* Sc2GaAlO6 (scandium gallium aluminum oxide) in R3, Si substituting for Ga, on 1 of 4 sublattice sites: DFT (r2SCAN) lattice parameter a 5.060 Å, cell length c 13.83 Å, mean dopant–neighbour distance over the 6 closest atoms 1.832 Å, atomic volume change ΔΩ/Ω_0 -0.987 %
* Ta3NbS8 (tantalum niobium sulfide), free-standing 2D crystal: DFT (PBEsol) lattice parameter a 6.600 Å, thickness t measured between outermost atomic centres 3.134 Å
* ScTi3N4 (scandium titanium nitride) in Cmmm, C substituting for N (next to 1 Sc and 5 Ti), with 12.5% carbon: DFT (PBEsol) lattice parameter a 6.057 Å, unit-cell parameter b 8.556 Å, cell length c 3.021 Å, mean dopant–neighbour distance over the 6 closest atoms 2.128 Å, atomic volume change ΔΩ/Ω_0 0.871 %
* BaSrHfZrO6 in I-4, Nb substituting for Zr, on 1 of 4 sublattice sites: DFT (PBE) lattice parameter a 5.857 Å, cell length c 8.386 Å, mean dopant–neighbour distance over the 6 closest atoms 2.056 Å, atomic volume change ΔΩ/Ω_0 -0.732 %
* WMo3N4 (tungsten molybdenum nitride) in P-3m1, Bi substituting for Mo (site 1 of 2), with 8.33% bismuth: DFT (PBEsol) lattice parameter a 2.873 Å, cell length c 11.48 Å, mean dopant–neighbour distance over the 6 closest atoms 2.386 Å, atomic volume change ΔΩ/Ω_0 3.916 %
* BeZn3S3Se in P3m1: DFT (PBEsol) lattice parameter a 3.739 Å, cell length c 12.37 Å, density 4.216 g cm⁻³, average nearest-neighbor distance ⟨d_NN⟩ 2.277 Å, separation of the closest pair of atoms 2.228 Å
* PdCuIn4 intermetallic in I422: DFT (PBE) lattice parameter a 6.692 Å, cell length c 5.539 Å, density 8.423 g cm⁻³, average nearest-neighbor distance ⟨d_NN⟩ 2.834 Å, average distance between Cu and its 10 nearest neighbours 2.847 Å
* Ni3Al4 intermetallic in C2/m: DFT (PBE) lattice parameter a 11.44 Å, unit-cell parameter b 3.882 Å, cell length c 4.782 Å, density 4.655 g cm⁻³, average nearest-neighbor distance ⟨d_NN⟩ 2.415 Å, angle β between the conventional lattice vectors a and c 107.5 degrees
* LaLuY2O6 (lanthanum lutetium yttrium oxide) in Cm: DFT (r2SCAN) lattice parameter a 13.35 Å, unit-cell parameter b 3.649 Å, cell length c 6.546 Å, density 6.934 g cm⁻³, average nearest-neighbor distance ⟨d_NN⟩ 2.258 Å, angle β between the conventional lattice vectors a and c 118.1 degrees
* HfNbCN in R3m, Zr substituting for Hf, on 1 of 7 sublattice sites: DFT-LDA lattice parameter a 3.150 Å, cell length c 15.52 Å, mean dopant–neighbour distance over the 6 closest atoms 2.261 Å, atomic volume change ΔΩ/Ω_0 0.305 %
* Mo4BCP2 in P-3m1: DFT (PBE) lattice parameter a 3.211 Å, cell length c 11.49 Å
* GaAlO3 (gallium aluminum oxide) in R3c, F substituting for O, with 8.33% fluorine: DFT-LDA lattice parameter a 4.910 Å, cell length c 13.16 Å, mean dopant–neighbour distance over the 4 closest atoms 2.118 Å, atomic volume change ΔΩ/Ω_0 3.197 %
* FeNi2 in I4/mmm: DFT (PBE) lattice parameter a 2.518 Å, cell length c 10.59 Å
* δ′-Ti2N, B substituting for N, on 1 of 10 sublattice sites: DFT (PBEsol) lattice parameter a 4.130 Å, cell length c 8.796 Å, mean dopant–neighbour distance over the 6 closest atoms 2.116 Å, atomic volume change ΔΩ/Ω_0 1.431 %
* W2AlN (tungsten aluminum nitride) in P63/mmc: DFT (PBE) lattice parameter a 2.836 Å, cell length c 14.89 Å, density 13.09 g cm⁻³, average nearest-neighbor distance ⟨d_NN⟩ 2.341 Å, separation of the closest pair of atoms 2.189 Å
* LiGeTaO5 in C2/c, Bi substituting for Ge, 1 in 4: DFT (PBEsol) lattice parameter a 7.707 Å, unit-cell parameter b 8.219 Å, cell length c 7.604 Å, mean dopant–neighbour distance over the 4 closest atoms 2.102 Å, atomic volume change ΔΩ/Ω_0 3.036 %
* KPd2O3 (potassium palladium oxide) in R-3m, Na substituting for K, on 1 of 8 sublattice sites: DFT (r2SCAN) lattice parameter a 6.121 Å, cell length c 18.20 Å, mean dopant–neighbour distance over the 6 closest atoms 2.635 Å, atomic volume change ΔΩ/Ω_0 -1.182 %
* WP2 (tungsten phosphide) in Cmc21: DFT (PBEsol) lattice parameter a 3.149 Å, unit-cell parameter b 11.13 Å, cell length c 4.954 Å, density 9.399 g cm⁻³, average nearest-neighbor distance ⟨d_NN⟩ 2.265 Å, separation of the closest pair of atoms 2.161 Å [experiment: a = 3.168, b = 11.165, c = 4.975 Å (295 K, X-ray diffraction, on the paper's own axes), density 9.17 g/cm³ (MoP2 type)]
* rutile GeO2 in P42/mnm, Sb substituting for Ge, 1 in 8: DFT (PBEsol) lattice parameter a 4.503 Å, cell length c 2.954 Å, atomic volume change ΔΩ/Ω_0 5.900 %
* ZrVS4, sheet: DFT (PBEsol) lattice parameter a 3.407 Å, unit-cell parameter b 5.919 Å, average nearest-neighbor distance ⟨d_NN⟩ 2.403 Å, thickness t measured between outermost atomic centres 2.978 Å, average distance between V and its 6 nearest neighbours 2.381 Å
* CdSn5O6 (cadmium tin oxide) in Pm: PBE+D3(BJ) lattice parameter a 6.012 Å, unit-cell parameter b 3.873 Å, cell length c 8.900 Å, density 6.475 g cm⁻³, average nearest-neighbor distance ⟨d_NN⟩ 2.173 Å, angle β between the conventional lattice vectors a and c 97.09 degrees
* AlGaAs2 (aluminum gallium arsenide) in P4/mmm, Si substituting for Al, on 1 of 8 sublattice sites: DFT (PBE) lattice parameter a 3.782 Å, cell length c 5.358 Å, mean dopant–neighbour distance over the 6 closest atoms 2.637 Å, atomic volume change ΔΩ/Ω_0 -0.150 %
* SiO2, (0001)-oriented film, with a thickness of about 7 Å: DFT (PBE) lattice parameter a 5.029 Å, unit-cell parameter b 8.711 Å, average nearest-neighbor distance ⟨d_NN⟩ 1.601 Å, thickness t measured between outermost atomic centres 6.683 Å
* LiAl, (110) film, about 11 Å thick: DFT (PBE) lattice parameter a 4.501 Å, unit-cell parameter b 6.366 Å, average nearest-neighbor distance ⟨d_NN⟩ 2.722 Å, thickness t measured between outermost atomic centres 9.330 Å
* TiSi2O6 in C2: DFT (PBEsol) lattice parameter a 9.393 Å, unit-cell parameter b 4.958 Å, cell length c 5.679 Å
* Sn2AsPCl2 in Pm: r²SCAN+D3(BJ) lattice parameter a 6.388 Å, unit-cell parameter b 4.002 Å, cell length c 6.924 Å, density 3.886 g cm⁻³, average nearest-neighbor distance ⟨d_NN⟩ 2.421 Å, angle β between the conventional lattice vectors a and c 90.06 degrees
* WMoSe2Te2 in Pmn21: PBE+D3(BJ) lattice parameter a 3.352 Å, unit-cell parameter b 6.100 Å, cell length c 13.54 Å, density 8.312 g cm⁻³, average nearest-neighbor distance ⟨d_NN⟩ 2.614 Å, average spacing between adjacent layers 6.771 Å
* ZrTiSnSe6 (zirconium titanium tin selenide) in Cm: PBE+D3(BJ) lattice parameter a 19.50 Å, unit-cell parameter b 3.697 Å, cell length c 5.935 Å, density 5.679 g cm⁻³, average nearest-neighbor distance ⟨d_NN⟩ 2.612 Å, angle β between the conventional lattice vectors a and c 90.68 degrees
* CdAl2SnO6 (cadmium aluminum tin oxide) in P-3m1: r²SCAN+D3(BJ) lattice parameter a 3.155 Å, cell length c 13.37 Å
* TiSiO4 in P2/c: DFT (PBEsol) lattice parameter a 5.159 Å, unit-cell parameter b 5.176 Å, cell length c 5.126 Å, angle β between the conventional lattice vectors a and c 119.6 degrees
* Ti6C5N in C2/m: DFT-LDA lattice parameter a 5.201 Å, unit-cell parameter b 9.002 Å, cell length c 5.203 Å
* monoclinic ZrO2 in P21/c, Nb substituting for Zr, 12.5% Nb: DFT (PBE) lattice parameter a 5.174 Å, unit-cell parameter b 5.222 Å, cell length c 5.377 Å, mean dopant–neighbour distance over the 7 closest atoms 2.139 Å, atomic volume change ΔΩ/Ω_0 -0.845 %